First-principles data

vdW-DF3-opt2 run on CsMnBr3 (P63/mmc) finished: volume = 31.0 Å³ per atom [measured: volume = 32.76 Å³/atom (diffraction)]
PBE0 run on LBO (LiB3O5) (Pna21) finished: volume = 8.9 Å³ per atom [measured: volume = 9.02 Å³/atom (148 K, diffraction)]
r²SCAN run on half-Heusler MnPtSn finished: volume = 19.9 Å³ per atom [measured: volume = 20.48 Å³/atom (diffraction)]
HSE06+D3 run on VAu2 (Cmcm) finished: volume = 16.0 Å³ per atom [measured: volume = 15.93 Å³/atom (diffraction)]
HSEsol run on CdI2-type VCl2 (P-3m1) finished: volume = 22.9 Å³ per atom
optB88-vdW run on Li2In2SiS6 (Cc) finished: volume = 22.2 Å³ per atom [measured: volume = 21.87 Å³/atom (296 K, diffraction)]
revPBE+D3 run on orthorhombic EuF3 finished: volume = 13.2 Å³ per atom [measured: volume = 12.74 Å³/atom (diffraction)]
PET-OMat (a learned potential that was trained on PBE), at its own relaxed structure and not DFT's run on TiAu2 (I4/mmm) finished: volume = 17.1 Å³ per atom [measured: volume = 16.74 Å³/atom (diffraction)]
r2SCAN-L run on rock-salt AgF (Fm-3m) finished: volume = 15.1 Å³ per atom [measured: volume = 14.89 Å³/atom (diffraction)]
LDA run on Ba6SbB3S12 (P21/c) finished: volume = 23.7 Å³ per atom [measured: volume = 25.59 Å³/atom (293 K, diffraction)]
LDA run on KIn(TeO3)2 (Pnma) finished: volume = 14.7 Å³ per atom [measured: volume = 16.01 Å³/atom (298 K, diffraction)]
vdW-DF-cx run on ulexite (NaCaB5O6(OH)6·5H2O) finished: volume = 8.4 Å³ per atom [measured: volume = 8.61 Å³/atom (diffraction)]
LDA run on Eu3S4 (I-43d) finished: volume = 20.5 Å³ per atom [measured: volume = 20.52 Å³/atom (diffraction)]
GGA-PBE run on ilmenite-type MgTiO3 finished: volume = 10.5 Å³ per atom [measured: volume = 10.25 Å³/atom (diffraction)]
HSE run on NbRh3 (Pm-3m) finished: volume = 14.2 Å³ per atom [measured: volume = 14.43 Å³/atom (diffraction)]
revTPSS run on C15 TaCo2 (Fd-3m) finished: volume = 12.2 Å³ per atom [measured: volume = 12.59 Å³/atom (diffraction)]
PBE+D3 run on Bi4O3(BO3)2 (P21/c) finished: volume = 13.7 Å³ per atom [measured: volume = 13.55 Å³/atom (diffraction)]
PBE+U run on α-MnMoO4 finished: volume = 15.1 Å³ per atom [measured: volume = 14.23 Å³/atom (diffraction)]
r2SCANh run on CaSi2B2O8 (Pnma) finished: volume = 10.4 Å³ per atom [measured: volume = 10.45 Å³/atom (298 K, diffraction)]
revTPSS run on TiOBr (Pmmn) (remark: it relaxed far from the starting structure) finished: volume = 22.4 Å³ per atom [measured: volume = 18.77 Å³/atom (diffraction)]
B3LYP run on paraelectric SbSI (Pnma) (remark: it relaxed far from the starting structure) finished: volume = 42.0 Å³ per atom [measured: volume = 29.49 Å³/atom (diffraction)]
optB88-vdW run on Mn7SiO12 (I41/acd) finished: volume = 10.5 Å³ per atom [measured: volume = 10.19 Å³/atom (diffraction)]
GGA-PBE run on CeMoO4Cl (Pc) finished: volume = 16.0 Å³ per atom [measured: volume = 15.71 Å³/atom (297 K, diffraction)]
r2SCAN+D4 run on δ-VN finished: volume = 8.8 Å³ per atom [measured: volume = 8.82 Å³/atom (293 K, diffraction)]
revPBE run on Mg7Si4O14(OH)2 (C2) finished: volume = 9.9 Å³ per atom [measured: Mg7Si4O14(OH)2 (Pmma): volume = 9.28 Å³/atom (diffraction)]
r2SCAN+D4 run on rock salt MgO finished: volume = 9.2 Å³ per atom [measured: volume = 9.28 Å³/atom (77 K, diffraction)]
PBE0 run on chiolite (Na5Al3F14) finished: volume = 11.8 Å³ per atom [measured: volume = 11.63 Å³/atom (diffraction)]
optB88-vdW run on NZP-type RbTi2(PO4)3 finished: volume = 13.3 Å³ per atom [measured: volume = 12.97 Å³/atom (295 K, diffraction)]
rev-vdW-DF2 run on Cu3Au-type PdAu3 finished: volume = 16.9 Å³ per atom
PBE0 run on L12 FeNi3 (Pm-3m) finished: volume = 11.2 Å³ per atom [measured: volume = 11.14 Å³/atom (diffraction)]
LDA run on L10 PtHg finished: volume = 16.7 Å³ per atom [measured: volume = 16.88 Å³/atom (diffraction)]
revPBE+D3 run on zinc blende HgTe finished: volume = 34.6 Å³ per atom [measured: volume = 33.50 Å³/atom (diffraction)]